1. ordered Ga0.5Al0.5P (R3m, no. 160): PBE volume 20.9 Å³/atom
2. ordered Mg0.5Cd0.5SnSi2O6 (C2, no. 5): r2SCAN volume 12.3 Å³/atom
3. Ba2Sr2HfNbTi2O12 (P-4m2): PBEsol volume 13.0 Å³/atom
4. KHg2 (Imma): PET-OMAD-S (machine-learned potential) volume 30.0 Å³/atom [measured: volume 30.55 Å³/atom (diffraction)]
5. Tl3AsSe3 (thallium arsenic selenide) (R3m, no. 160): PET-MAD-S 1.6 (machine-learned potential) volume 30.5 Å³/atom [measured: volume 28.50 Å³/atom (diffraction)]
6. ZnTe (zinc telluride) (F-43m, no. 216): bond-order (force field) volume 27.4 Å³/atom [measured: volume 28.22 Å³/atom (diffraction)]
7. zinc-blende GaAs (F-43m): LDA volume 22.1 Å³/atom [measured: volume 22.59 Å³/atom (diffraction)]
8. Ca3GaAl2Sb (Imm2, no. 44): PBE volume 27.0 Å³/atom
9. NbPSe (Immm, no. 71): PET-MAD-S 1.6 (machine-learned potential) volume 17.3 Å³/atom [measured: volume 17.15 Å³/atom (diffraction)]
10. ordered Sc0.6In0.4N (Immm, no. 71): MACE-MPA-0 (machine-learned potential) volume 12.1 Å³/atom
11. ordered In0.5Ga0.5Sb (Cm, no. 8): PET-MAD-S 1.6 (machine-learned potential) volume 32.0 Å³/atom
12. Ba2LaPO6 (Fm-3m, no. 225): revPBE volume 14.5 Å³/atom
13. ScCd3 (P63/mmc, no. 194): PBE volume 21.8 Å³/atom [measured: volume 21.05 Å³/atom (diffraction)]
14. NbTe4 (niobium tetratelluride) (P4/mcc, no. 124): r2SCAN volume 30.2 Å³/atom [measured: volume 28.88 Å³/atom (diffraction)]
15. zinc-blende BP (F-43m): MACE-MPA-0+D3(BJ) (machine-learned potential) volume 11.3 Å³/atom [measured: volume 11.77 Å³/atom (diffraction)]
16. ordered ZnSe0.5S0.5 (Cm, no. 8): SevenNet-0 (machine-learned potential) volume 21.9 Å³/atom
17. Ca3Hg3As2P (P-6): PET-MAD-S 1.6 (machine-learned potential) volume 23.5 Å³/atom
18. ZrGeSi4N8 (F-43m): PET-OMAD-S (machine-learned potential) volume 9.4 Å³/atom
19. BaTl2 (P63/mmc): PET-OMAD-S (machine-learned potential) volume 33.3 Å³/atom
20. ordered Cd0.125Hg0.125Zn0.75Se (Cm, no. 8): PBE volume 25.2 Å³/atom
21. Al4GaB7N12 (P3m1, no. 156): PBEsol volume 7.8 Å³/atom
22. γ-gallium selenide (R3m, no. 160): PET-OMAD-S+D3(BJ) (machine-learned potential) volume 22.9 Å³/atom [measured: GaSe (P63/mmc): volume 24.13 Å³/atom (diffraction)]
23. Pt3Hg (Pm-3m): PBEsol volume 16.1 Å³/atom
24. kawazulite (Bi2Te2Se): PBE+D3(BJ) volume 31.7 Å³/atom
25. Cs3KCl4 (Pm-3m): PBE volume 41.7 Å³/atom
26. Nb4SiTe4 (Pbam, no. 55): PET-MAD-S 1.6+D3(BJ) (machine-learned potential) volume 25.8 Å³/atom
27. In2ScGaO6 (R3, no. 146): r2SCAN volume 11.6 Å³/atom
28. WMo (Cmmm): PBE volume 15.9 Å³/atom
29. Ga2Te3 (gallium(III) telluride) (Cc, no. 9): PET-MAD-S 1.6 (machine-learned potential) volume 31.9 Å³/atom
30. ordered GaAlSe2.5S0.5 (Cm, no. 8): PET-OMAD-S (machine-learned potential) volume 21.5 Å³/atom
31. CoMnN2 (R3m, no. 160): PBEsol volume 9.3 Å³/atom
32. HfN (P-6m2): SevenNet-0 (machine-learned potential) volume 12.0 Å³/atom [measured: HfN (Fm-3m): volume 11.53 Å³/atom (diffraction)]